First-principles data

* SiSe2 (silicon(IV) selenide) (Fd-3m, no. 227): PET-MAD-S 1.6 (machine-learned potential) average volume per atom 48.3 Å³/atom [expt.: SiSe2 (Ibam): volume 28.25 Å³/atom (diffraction)]
* Rh3Ni5 (Cmmm, no. 65): TM net spin moment 0.73 μB/atom
* Cs2CrOBr5 (I4mm): HSE06 largest local magnetic moment (spin contribution) 1.751 Bohr magnetons
* Ba2Al3InO8 (P3): HSE06 heat of formation -2.81 eV/atom